## tetragonal zirconia, +3% biaxial strain parallel to (001), zero out-of-plane strain
GGA-PBEsol results
mean distance to the nearest neighbour: 2.101 Å
shortest distance from O to its first shell of neighbours: 2.101 Å
longest distance from O to its first shell of neighbours: 2.101 Å

## CSi2Sn in #42, ε_[001] = -1%, uniaxial
LAK results
volume: 19 Å³ per atom

## Ag3Rh in Pm-3m
GGA-PBE results
density of states within about 0.4 eV of the Fermi level: 0.729 states/eV per atom

## Si3Sn in #115
PW91 results
formation energy: 0.1 eV per atom

## MgO2Zn in #8
GGA-PBEsol results
volume: 12 Å³ per atom

## CdS2Zn in #115, biaxially strained by -2.4% in the (001) plane
Stillinger-Weber (force field) results
energy relative to the unstrained cell: 10.18 meV/atom
mean in-plane stress, positive in tension: -3.019 GPa

## delafossite CuLaO2 in #166
GGA-PBEsol results
lattice constant a: 3.819 Å
lattice constant c: 16.81 Å
density: 5.503 g/cm³
mean distance to the nearest neighbour: 1.952 Å
lab value: a = 3.833, c = 17.092 Å (delafossite)

## hexagonal Ag2O in P-3m1, on the lattice of Ag2F
GGA-PBEsol results
density of states within about 0.2 eV of the Fermi level: 0.866 states/eV per atom
mean Fermi velocity: 2.407 10⁵ m/s
Drude plasma energy (mean over directions): 3.640 eV
Drude plasma energy (in the basal plane): 3.632 eV
Drude plasma energy (along c): 3.655 eV
resistivity times mean free path, ρλ (mean over directions): 11.33 10⁻¹⁶ Ω m²

## Pb4TeSe3 in Pm-3m
GGA-PBEsol results
remark: doubtful: the gap is so narrow that the bands may be crossed or inverted
computed band gap: 0.0 eV

## CNTaZr in #156
GGA-PBEsol results
lowest optical phonon at the zone centre (negative if imaginary): 168.3 cm⁻¹
resistivity from phonons at 300 K (in the basal plane): 25.85 μΩ cm
resistivity from phonons at 300 K (along c): 12.35 μΩ cm
electron-phonon coupling constant λ: 0.330
electrons' mean free path at 300 K: 10.90 nm

## hcp cadmium in #194, at p = 3 GPa
PBE+D4 results
lowest optical phonon at the zone centre (negative if imaginary): 48.47 cm⁻¹

## famatinite Cu3S4Sb
GGA-PBEsol results
remark: doubtful
resistivity from phonons at 300 K (in the basal plane): 68.34 μΩ cm
resistivity from phonons at 300 K (along c): 105.1 μΩ cm
electron-phonon coupling constant λ: 0.257
electrons' mean free path at 300 K: 6.685 nm

## alpha-Sn in Fd-3m, +0.5% biaxial strain in the (001) plane
GFN1-xTB (tight binding) results
remark: without LO-TO splitting
highest zone-center phonon frequency: 213 cm⁻¹
lab value: Sn (alpha-Sn, diamond structure, Fd-3m): highest zone-centre phonon = 197 cm⁻¹ (film, Raman spectroscopy)

## C3Nb2Ta in #164
PET-MAD-S 1.6 (machine-learned potential) results
shear modulus (Hill average): 129.9 GPa
Young's modulus (Hill average): 329.8 GPa
elastic constant C11: 403.4 GPa
elastic constant C12: 129.2 GPa
elastic constant C13: 180.5 GPa
elastic constant C33: 352.8 GPa

## Mo3Ta in #65
GGA-PBE results
density of states within about 0.2 eV of the Fermi level: 0.468 states/eV per atom
mean Fermi velocity: 6.788 10⁵ m/s

## NiSi2 in Fm-3m
PET-OMAD-S (machine-learned potential) results
remark: without LO-TO splitting
highest zone-center phonon frequency: 316 cm⁻¹

## CaF2-type Ga2Pt, biaxially strained by +1% in the (110) plane
GGA-PBEsol results
density of states within about 0.2 eV of the Fermi level: 0.383 states/eV per atom
mean Fermi velocity: 10.40 10⁵ m/s
Drude plasma energy (mean over directions): 8.231 eV
resistivity times mean free path, ρλ (mean over directions): 8.106 10⁻¹⁶ Ω m²
mean in-plane stress, positive in tension: 1.058 GPa

## shandite Ni3S2Sn2, biaxially strained by +1.5% in the (0001) plane
GGA-PBE results
density of states within about 0.2 eV of the Fermi level: 0.484 states/eV per atom

## H-phase CSTi2, biaxially strained by -2% in the (0001) plane
PW91 results
density of states within about 0.2 eV of the Fermi level: 0.235 states/eV per atom
energy relative to the unstrained cell: 12.08 meV/atom
mean in-plane stress, positive in tension: -7.891 GPa

## LiGaSe2 in I-42d
GGA-PBEsol results
density: 4.226 g/cm³
mean distance to the nearest neighbour: 2.441 Å
lattice constant a: 5.848 Å
lattice constant c: 10.78 Å
mean distance from the Se site to its 4 nearest neighbours: 2.469 Å
lab value: a = 5.861, c = 10.728 Å (powder X-ray diffraction); LiGaSe2 (Pna21): density = 4.24 g/cm³ (single crystal, calculated from X-ray cell)

## InAlO3 in R3m, +2.4% biaxial strain in the (0001) plane
GGA-PBEsol results
elastic constant C33: 295.6 GPa
elastic constant C44: 103.2 GPa
energy relative to the unstrained cell: 12.34 meV/atom
mean in-plane stress, positive in tension: 7.491 GPa
Poisson's ratio (Hill average): 0.297
longitudinal speed of sound in a polycrystal: 7.116 km/s

## smithsonite (zinc carbonate)
GGA-PBEsol results
shear modulus (Hill average): 55.25 GPa
Young's modulus (Hill average): 145.3 GPa
elastic constant C11: 257.9 GPa
elastic constant C12: 116.6 GPa
elastic constant C13: 81.99 GPa
elastic constant C33: 156.2 GPa

## GeSi3 in #156, ε_[0001] = -1%, uniaxial
GW (G0W0 from PBE) results
computed band gap: 0.8 eV

## alpha-potassium bifluoride in #140
PET-OMAD-S (machine-learned potential) results
elastic constant C44: 9.91 GPa
Poisson's ratio (Hill average): 0.287
longitudinal speed of sound in a polycrystal: 4.369 km/s
transverse speed of sound in a polycrystal: 2.387 km/s
elastic Debye temperature: 333.9 K